formula & symmetry & case & functional & remark & result & measured \\
\hline
Sn2OF5 & C2/m, no. 12 & - & PBE & doubtful: it includes the strain energy of another functional's geometry & formation energy from the elements -2.28 eV/atom & - \\
Ta2NbC3 & Pmc21 & on the lattice of Ta2NbN3 & LDA & - & density of states N(E) averaged over approximately E_F ± 0.4 eV 0.483 states/eV per atom & - \\
Ta2Ru3Co3 & Pmmm & +6.75% shear strain between [010] and [100] & PBE & - & mean NN distance 2.582 Å; minimum distance from Co to its nearest neighbors 2.582 Å; maximum distance from Co to its first-shell neighbors 2.763 Å & - \\
Ta2Nb4S15 & Cm, no. 8 & - & SevenNet-l3i5 (machine-learned potential) & - & formation energy from the elements -0.69 eV/atom & - \\
zinc-blende CrSb & F-43m & - & MACE-MPA-0 (machine-learned potential) & - & volume 30.2 Å³/atom & CrSb (P63/mmc): volume 19.88 Å³/atom (diffraction) \\
ordered AgIn0.5Ga0.5O2 & P2/m, no. 10 & - & RPBE & - & computed minimum direct energy gap 0.301 eV & - \\
CoRuSi4 & P4/mmm, no. 123 & - & PBEsol & - & volume 13.6 Å³/atom & - \\
GeHfO4 & P21 & - & SevenNet-0 (machine-learned potential) & - & lowest Γ-point phonon frequency excluding acoustic modes (imaginary reported as negative) 13.37 cm-1 & - \\
CeAg2Ga2 & I4/mmm & - & LDA & doubtful: it includes the strain energy of another functional's geometry & formation energy from the elements -0.34 eV/atom & - \\
GaAl2As3 & I-4m2, no. 119 & - & PBE+D3(BJ) & without LO-TO splitting & top zone-centre optical mode 390 cm-1 & - \\
Re3S4Cl & P-1 & +3% biaxial strain in the (001) plane & LDA & - & direction-averaged hole mass m_h (harmonic mean) 0.902 m₀ & - \\
BaSr2Cl6 & P-6, no. 174 & - & PBE & - & computed minimum direct energy gap 4.603 eV & - \\
zinc-blende SnC & F-43m & - & PBEsol & doubtful & ⟨ε_∞⟩ 10.20; directionally averaged long-wavelength refractive index 3.193 & - \\
MoReTe4 & P-6m2 & - & LDA & - & volume 24.0 Å³/atom & - \\
TaWS3Se & P3m1, no. 156 & - & MACE-MPA-0 (machine-learned potential) & doubtful: it includes the strain energy of another functional's geometry & formation energy from the elements -0.83 eV/atom & - \\
fluorite-type PtGa2 & - & - & LDA & - & lowest Γ-point phonon frequency excluding acoustic modes (imaginary reported as negative) 171.7 cm-1 & - \\
Ti7IrSi8 & Pm & +1% biaxial strain in the (001) plane & PBEsol & - & unit cell dimension a 4.990 Å; unit-cell parameter b 3.726 Å; cell parameter along the c axis 12.46 Å; mass per unit volume 5.390 g/cm3; mean NN distance 2.484 Å; minimum distance from Ti to its nearest neighbors 2.506 Å & - \\
Cd6SSe2Te3 & C2/m, no. 12 & - & LDA & - & density of states N(E) averaged over approximately E_F ± 0.4 eV 0.275 states/eV per atom & - \\
TiSn2Te6 & P-3m1 & - & PBE+D3(BJ) & - & density of states N(E) averaged over approximately E_F ± 0.2 eV 0.567 states/eV per atom & - \\
GeNb3C3Sn & Pmm2, no. 25 & - & r2SCAN & - & formation energy from the elements 0.33 eV/atom & - \\
K2PtCl4 & P4/mmm, no. 123 & - & PBE & - & volume 31.0 Å³/atom & volume 29.23 Å³/atom (diffraction) \\
MoTe2 & - & sheet & HSE06@PBE & - & computed minimum direct energy gap 1.578 eV & - \\
BaAuFeAs2 & F222, no. 22 & - & PBE & - & formation energy from the elements -0.48 eV/atom & - \\
KEuHfCrO6 & F-43m, no. 216 & - & PET-OMat-S (machine-learned potential) & - & volume 12.6 Å³/atom & - \\